Benchmark for Pd7Se2 (P21/c)

Volume: calculated: PBEsol 15.31 Å³/atom; PBE 16.15 Å³/atom; r2SCAN+rVV10 15.57 Å³/atom; r2SCAN 15.81 Å³/atom; SevenNet-0 (machine-learned potential) 16.25 Å³/atom; PET-OMat-S (machine-learned potential) 16.09 Å³/atom | expt.: 15.46 Å³/atom (diffraction)